We ran DFT-PBEsol on NaCl-type LuTe and found that its volume is 26.3 Å³/atom. In experiments on LuTe (Fm-3m), the volume is 26.48 Å³/atom (diffraction).
We ran PET-OMat-S (machine-learned potential) on PbLi8O6 (space group R-3, no. 148) and found that its volume is 9.5 Å³/atom. In experiments on PbLi8O6 (R-3), the volume is 9.24 Å³/atom (diffraction).
We ran DFT-PBEsol on InV2C (space group P63/mmc, no. 194) (biaxial ε∥ = +1.5%, (0001) plane) and found that its volume is 13.2 Å³/atom.
When SnCO4 (space group I-4, no. 82) is calculated with MACE-MPA-0+D3(BJ) (machine-learned potential), the volume is 12.8 Å³/atom.
When GaLaSrO4 (space group I4mm, no. 107) is calculated with MACE-MPA-0 (machine-learned potential), the volume is 13.6 Å³/atom.
When γ-SnF2 (space group P41212, no. 92) (biaxial ε∥ = +1%, (001) plane) is calculated with DFT-PBEsol, the volume is 17.6 Å³/atom. Measurements on unstrained SnF2 (P212121) find a volume of 18.11 Å³/atom (diffraction).
When FePdB2 (space group I-4m2) is calculated with DFT-PBE, the volume is 9.2 Å³/atom.
We ran DFT-PBEsol on NiCo3Si4 (space group R3, no. 146) (biaxial ε∥ = -1%, (11-20) plane) and found that its volume is 10.5 Å³/atom.
We ran revPBE on Al3PAs2 (space group Imm2, no. 44) (-1% [100] uniaxial strain) and found that its volume is 22.9 Å³/atom.
When Fe3VN (space group Pm-3m, no. 221) is calculated with DFT-PBE (remark: doubtful), the volume is 10.7 Å³/atom.
When CsCl-type InRh is calculated with DFT-PBEsol, the volume is 16.2 Å³/atom. In the lab, it shows a volume of 16.32 Å³/atom (diffraction).
When NiCoSi4 (space group R-3m, no. 166) is calculated with DFT-PBE, the volume is 13.0 Å³/atom.
When HfSrCO (space group R3m, no. 160) (biaxial ε∥ = -2.4%, (0001) plane) is calculated with DFT-PBEsol, the volume is 14.1 Å³/atom.
When ScTlS2 (space group P63/mmc, no. 194) is calculated with RPBE, the volume is 24.6 Å³/atom.
When 2H-InCuO2 (space group P63/mmc, no. 194) is calculated with r2SCAN+D3(BJ), the volume is 13.5 Å³/atom. As measured, InCuO2 (R-3m) has a volume of 13.60 Å³/atom (diffraction).
When GePb2 (space group I-4m2, no. 119) is calculated with DFT (LDA), the volume is 31.9 Å³/atom.
When Co8NiB2Si4 (space group I-42m) is calculated with DFT-PBE, the volume is 10.2 Å³/atom.
When Cu3InO2 (space group R-3m, no. 166) (biaxial ε∥ = +2.4%, (0001) plane) is calculated with DFT-PBEsol, the volume is 15.6 Å³/atom.
We ran rigid-ion Morse (force field) on rock-salt SrO (space group Fm-3m) (-1% uniaxial strain along [001]) and found that its volume is 16.9 Å³/atom. When unstrained SrO (Fm-3m) is measured, the volume is 17.01 Å³/atom (diffraction).
We ran DFT-PBE on Sn2InAuLi4 (space group R-3m, no. 166) and found that its volume is 18.3 Å³/atom.
We ran MACE-MPA-0 (machine-learned potential) on Sn3Zr3N8 (space group R3, no. 146) and found that its volume is 16.0 Å³/atom.
When Ga2YN3 (space group P3m1, no. 156) is calculated with PET-OMat-S (machine-learned potential), the volume is 13.9 Å³/atom.
We ran DFT-PBE on BeMgSe4 (space group P21/c, no. 14) and found that its volume is 20.1 Å³/atom.
When ordered Ge0.2Si0.8C (space group I-4, no. 82) is calculated with PET-MAD-S 1.6+D3(BJ) (machine-learned potential), the volume is 10.5 Å³/atom.